| Formula | Symmetry | Case | Theory | Remark | Result | experiment |
|---|---|---|---|---|---|---|
| GaAuTe2 | R-3m | on the lattice of ScAuTe2 | MS0 | - | DOS within ~0.2 eV of E_F 0.551 states/eV per atom; mean carrier speed at the Fermi energy 8.248 10⁵ m/s | - |
| Ni4Cu5 | I4/mmm | - | HISS | - | DOS within ~0.2 eV of E_F 0.248 states/eV per atom; spin polarization around the Fermi energy -7.85 %; maximum local spin moment 0.966 μB | - |
| Sb2AsSe2 | C2/m | - | rev-vdW-DF2 | - | DOS within ~0.2 eV of E_F 0.058 states/eV per atom | - |
| CaCu | Pm-3m | on the lattice of CaZn | HSE | - | DOS within ~0.2 eV of E_F 0.713 states/eV per atom; mean carrier speed at the Fermi energy 6.651 10⁵ m/s; Hill-averaged shear modulus G_H 14.64 GPa; Hill Young's modulus E_H 36.64 GPa; elastic constant C11 47.82 GPa; elastic constant C12 12.95 GPa | - |
| Mn6CN2 | P-31m | at 10 GPa | HSE | - | DOS within ~0.2 eV of E_F 0.343 states/eV per atom; spin polarization around the Fermi energy -42.41 %; maximum local spin moment 3.251 μB | - |
| FeCo | R-3m | on the lattice of FePt | LDA (VWN) | - | DOS within ~0.2 eV of E_F 1.347 states/eV per atom; mean carrier speed at the Fermi energy 2.515 10⁵ m/s; spin polarization around the Fermi energy -74.41 %; maximum local spin moment 2.727 μB | unstrained FeCo (Pm-3m): ordered moment = 2.8 μB (for Fe, ordered alloy, approximate, neutron diffraction and magnetization) |
| BaMgZn2 | R3m | +1% uniaxial strain along [0001] | r²SCAN+SOC | - | DOS within ~0.2 eV of E_F 0.700 states/eV per atom; mean carrier speed at the Fermi energy 4.164 10⁵ m/s; E(ε) − E(0) 0.437 meV/atom; applied uniaxial stress (σ > 0 for tension) 0.463 GPa | - |
| Ca3PdGa3Ge2 | P-62m | +3% biaxial strain in the (0001) plane | HSE | - | DOS within ~0.2 eV of E_F 0.229 states/eV per atom | - |
| In2Ag2Sn3 | I4/mmm | - | GGA-PBEsol | - | DOS within ~0.2 eV of E_F 0.400 states/eV per atom | - |
| LiTmS2 | R-3m | - | GGA-PBEsol | - | DOS within ~0.2 eV of E_F 2.178 states/eV per atom; mean carrier speed at the Fermi energy 0.579 10⁵ m/s; spin polarization around the Fermi energy -92.97 %; maximum local spin moment 1.659 μB | - |
| YGaSiGe | P4/mmm | - | HISS+SOC | doubtful: the k-mesh, or the interpolation on it, may be too coarse | DOS within ~0.2 eV of E_F 0.368 states/eV per atom | - |
| HfAuAg | I4mm | - | HISS | - | DOS within ~0.2 eV of E_F 0.348 states/eV per atom; mean carrier speed at the Fermi energy 2.284 10⁵ m/s | - |
| MgLa2NiIn | P4/mmm | +3% shear strain between [110] and [001] | HSE | - | DOS within ~0.2 eV of E_F 0.619 states/eV per atom; E(ε) − E(0) 1.964 meV/atom; shear stress component 0.736 GPa | - |
| aluminum antimonide (AlSb) | R-3m | - | GGA-PBEsol | - | DOS within ~0.2 eV of E_F 0.527 states/eV per atom; mean carrier speed at the Fermi energy 13.37 10⁵ m/s | - |
| Ni4CuIn5 | P3m1 | - | GGA-PBEsol | - | DOS within ~0.2 eV of E_F 0.574 states/eV per atom | - |
| Li | Im-3m | - | GGA-PBEsol | - | DOS within ~0.2 eV of E_F 0.483 states/eV per atom; mean carrier speed at the Fermi energy 8.329 10⁵ m/s; Hill-averaged shear modulus G_H 4.16 GPa; Hill Young's modulus E_H 11.32 GPa; elastic constant C11 14.45 GPa; elastic constant C12 13.02 GPa | shear modulus = 4.3 GPa (bcc), Young's modulus = 10.7 GPa (298 K, Hill average of elastic constants measured by nanoindentation), C11 = 13.1 GPa (single crystal, 300 K, adiabatic), C12 = 11.4 GPa (bcc, 298 K) |
| ordered Al0.5In0.5N | P21/m | - | r²SCAN+D3(BJ) | - | DOS within ~0.2 eV of E_F 0.188 states/eV per atom | - |
| Hf2B3C | Imm2 | -2% uniaxial strain along [010] | r²SCAN | - | DOS within ~0.2 eV of E_F 0.275 states/eV per atom; E(ε) − E(0) 3.628 meV/atom; applied uniaxial stress (σ > 0 for tension) -5.838 GPa | - |
| Sc4AsTe4 | I4/m | - | DFT-LDA | - | DOS within ~0.2 eV of E_F 0.418 states/eV per atom | - |
| AsTe | Fm-3m | - | HSE | - | DOS within ~0.2 eV of E_F 0.468 states/eV per atom; mean carrier speed at the Fermi energy 16.49 10⁵ m/s | - |
| Sc5In4Sn | P4/mmm | on the lattice of Sc5In4Ga | GGA-PBEsol | - | DOS within ~0.2 eV of E_F 1.077 states/eV per atom | - |
| Cd3GeTe4 | Pm-3m | - | DFT-LDA | - | DOS within ~0.2 eV of E_F 0.348 states/eV per atom | - |
| MnFeSn2 | P4/mmm | - | DFT-LDA | not the ground state | DOS within ~0.2 eV of E_F 1.168 states/eV per atom; mean carrier speed at the Fermi energy 2.562 10⁵ m/s; spin polarization around the Fermi energy -41.07 %; maximum local spin moment 2.346 μB | - |
| MgCo2BiO6 | R3 | - | DFT-LDA | - | DOS within ~0.2 eV of E_F 0.417 states/eV per atom | - |